HISS gives monoclinic Cd$_{3}$ZnS$_{3}$Se in Cm, monoclinic a computed band gap of 2.39 eV.

HSEsol predicts that a (10-10) film of TiV2 (about 13 Å thick, with Zn for the outermost V) has a density of states within about 0.2 eV of the Fermi level of 0.901 states/eV per atom.

PET-MAD-S 1.6 (machine-learned potential) gives tetragonal Hg$_{2}$SiTe$_{4}$ in I$\bar{4}$2m, tetragonal a lowest optical phonon at the zone centre (negative if imaginary) of 29.72 cm⁻¹.

SOGGA predicts that a neutral Sn vacancy ($\mathrm{V_{Sn}}$) in orthorhombic La$_{3}$SnSb$_{2}$ in Immm, orthorhombic (30-atom cell) has a density of states within about 0.4 eV of the Fermi level of 0.537 states/eV per atom.

DD-RSH-CAM predicts that orthorhombic K$_{2}$SiF$_{2}$Br$_{2}$Cl$_{2}$ in Fmmm, orthorhombic has a computed band gap of 7.45 eV.

LDA predicts that a (110)-oriented tetragonal MoNi$_{2}$Cu surface in P4/mmm, tetragonal (7.3 Å film) (remark: doubtful) has a density of states within about 0.2 eV of the Fermi level of 0.889 states/eV per atom.

revM06 predicts that SrSiH6 in R-3m has a volume of 10.0 Å³ per atom.

r2SCAN predicts that orthorhombic SrCa$_{3}$FePtO$_{8}$ in Amm2, orthorhombic has a mean distance from Ca to its 9 nearest neighbours of 2.611 Å.

PBEsol gives orthorhombic TaPbSe$_{2}$ in Cmcm, orthorhombic a density of states within about 0.4 eV of the Fermi level of 0.395 states/eV per atom.

HSE06 gives a (110)-oriented cubic LaOH surface in F$\bar{4}$3m, cubic (6.0 Å film) an ionization energy of 4.81 eV.

GAM predicts that neutral Ga on the La site ($\mathrm{Ga_{La}}$) in tetragonal La$_{2}$Ni$_{3}$GaGe$_{4}$ in P$\bar{4}$m2, tetragonal (30-atom cell) has a density of states within about 0.4 eV of the Fermi level of 0.486 states/eV per atom.

r2SCAN predicts that Al replacing Ge ($\mathrm{Al_{Ge}}$) in tetragonal Cu$_{2}$ZnGeTe$_{4}$ in I$\bar{4}$2m, tetragonal (1 in 5) has a lattice constant a of 6.018 Å, a lattice constant c of 11.98 Å, a mean distance from the doped site to its 4 nearest neighbours of 2.631 Å and a change in volume per atom of -0.448 %.

Measurements on undoped BiTaO4 (P-1) find a band gap of 2.77 eV (powder, UV-visible diffuse reflectance). DD-RSH-CAM gives Li substituting for Bi (site 2 of 2) in BiTaO4 in P-1 (1 in 4) (remark: doubtful) a computed widest gap near the Fermi level of 2.465 eV.

PBEsol gives orthorhombic Mo$_{2}$W$_{2}$Pd$_{7}$Pt in Pmm2, orthorhombic a volume of 14.6 Å³ per atom.

PBEsol+DMFT gives rhombohedral Nb$_{2}$CuAl$_{3}$ in R$\bar{3}$m, rhombohedral a computed band gap of 0.00 eV.

In the lab, FeNi2 (alloy, Fm-3m) shows a saturation moment per atom of 1.444 μB (2 K, SQUID). r²SCAN+rVV10 gives orthorhombic FeNi$_{2}$ in Cmcm, orthorhombic a magnetic moment of 1.47 μB per atom.

r2SCAN predicts that Br substituting for Te (site 1 of 4) in Cd7Se3Te4 in R3m (1 in 12) has a substitution energy of 0.30 eV.

PBEsol predicts that Lu replacing In ($\mathrm{Lu_{In}}$) (10-fold site) in tetragonal indium(II) telluride in I4/mcm, tetragonal (1 in 16) has a computed gap between filled and empty levels of 0.000 eV.

In experiments on undoped WO3 (phase not stated), the band gap is 2.8 eV (orthorhombic). DSH predicts that Ni replacing W ($\mathrm{Ni_{W}}$) in α-tungstia in P4/ncc, tetragonal (12.5% Ni) (remark: doubtful: the cells may differ in a second way, such as a distortion that only some of them made, so their differences needn't come from the stated change) has a computed widest gap near the Fermi level of 1.352 eV, a computed gap between filled and empty levels of 1.352 eV and a largest spin moment on one atom of 1.272 μB.

rev-vdW-DF2 predicts that a (110)-oriented tetragonal TaAu$_{2}$Cu surface in P4mm, tetragonal (10.1 Å film) (remark: doubtful: it includes the strain energy of another functional's geometry) has a surface energy of 1.80 J/m².

r2SCAN predicts that a (100)-oriented tetragonal Rh$_{3}$Cu surface in I4/mmm, tetragonal (3.7 Å film) has a density of states within about 0.2 eV of the Fermi level of 1.717 states/eV per atom.

r²SCAN+SOC gives Cd replacing Al ($\mathrm{Cd_{Al}}$) in tetragonal Pt$_{5}$AlSi in P4/mmm, tetragonal (1 in 4) (remark: doubtful) a substitution energy of 2.00 eV.

HSE06 predicts that a neutral S interstitial ($\mathrm{S_{i}}$) in monoclinic KTaS$_{5}$ in P2$_{1}$/c, monoclinic (56-atom cell, from the pure elements) (remark: doubtful: it includes the strain energy of another functional's geometry) has a formation energy of 0.75 eV.

When Ni (Fm-3m) is measured, the band gap is 0 eV (a metal, no gap). r2SCAN predicts that Ni in R-3m has a computed band gap of 0.00 eV.